Calculated properties

Y2Au4In3 (No. 164); PET-OMat-S (machine-learned potential); bulk elastic modulus: 74 GPa
rock-salt yttrium monoantimonide (No. 225); DFT-LDA; bulk elastic modulus: 73 GPa; vs observed: bulk modulus 66 GPa (NaCl type)
ScSnN2 (No. 123); PET-OMAD-S (machine-learned potential); bulk elastic modulus: 168 GPa
IrCu2Al4 (No. 65); r2SCAN meta-GGA; bulk elastic modulus: 150 GPa
Cu2Pt (No. 164); DFT-LDA; bulk elastic modulus: 236 GPa
SnSTe (No. 10); rVV10; bulk elastic modulus: 32 GPa
hexagonal tantalum disilicide; PET-OMat-S (machine-learned potential); bulk elastic modulus: 180 GPa; vs observed: bulk modulus 192.5 GPa (295 K, resonant ultrasound spectroscopy)
Sc3CoGa3Ge2 (P-62m); GGA-PBEsol; bulk elastic modulus: 108 GPa
ordered Ba0.5Sr0.5AgP (No. 164); MACE-MPA-0 (machine-learned potential); bulk elastic modulus: 54 GPa
SrLi2Pd (No. 63); r2SCAN meta-GGA; bulk elastic modulus: 28 GPa
TiCoCuZn (F-43m); PET-OMat-S (machine-learned potential); bulk elastic modulus: 144 GPa
Ti2Ge (No. 140); HSE12; bulk elastic modulus: 152 GPa
Mo2WGe2 (No. 127), in the unit cell of Ti2WGe2; GGA-PBEsol; bulk elastic modulus: 211 GPa
TcOF4 (No. 15); r2SCAN+rVV10; bulk elastic modulus: 21 GPa
AgAu3Ga4O8 (R-3m); GGA-PBEsol; bulk elastic modulus: 169 GPa
VS (vanadium(II) sulfide) (No. 109), in the unit cell of NbS; MACE-MPA-0 (machine-learned potential); bulk elastic modulus: 32 GPa
Ni3Fe (No. 139); r2SCAN meta-GGA; bulk elastic modulus: 209 GPa
Mg2GdAg (No. 139); MACE-MPA-0 (machine-learned potential); bulk elastic modulus: 50 GPa
Hf2Ga3Si (No. 70); SevenNet-0 (machine-learned potential); bulk elastic modulus: 107 GPa
LaZn2In (No. 51); PET-OMat-S (machine-learned potential); bulk elastic modulus: 56 GPa
Nb4Ta3Mo2 (No. 164); HSE06 hybrid DFT; bulk elastic modulus: 209 GPa
Zn3CuS4 (No. 215); GGA-PBEsol; bulk elastic modulus: 81 GPa
ordered Pd2AgMg0.5Zn0.5 (No. 123); PET-MAD-S 1.6 (machine-learned potential); bulk elastic modulus: 116 GPa
ordered Pt5Al0.5Ga0.5As (No. 139); SevenNet-l3i5 (machine-learned potential); bulk elastic modulus: 198 GPa
NbRu2Al3 (No. 123); r2SCAN meta-GGA; bulk elastic modulus: 189 GPa
CaLaGaPb (Amm2); PET-OMat-S (machine-learned potential); bulk elastic modulus: 43 GPa
AlGeS3 (No. 162), in the unit cell of InGeS3; r2SCAN+D3(BJ) (remark: doubtful: a control may not isolate what it is meant to, or may not be quite as described); bulk elastic modulus: 22 GPa
ordered Ba0.25Sr0.75S (No. 123); GGA-PBEsol; bulk elastic modulus: 51 GPa
Al3BNP3 (No. 8); PET-MAD-S 1.6 (machine-learned potential); bulk elastic modulus: 102 GPa
Pd4Ag2AlZn (P4/mmm); HSE06 hybrid DFT; bulk elastic modulus: 133 GPa
VCu3 (Fm-3m); PET-OMat-S (machine-learned potential); bulk elastic modulus: 158 GPa
Fe3Co3Pd2 (No. 69); EAM (force field); bulk elastic modulus: 162 GPa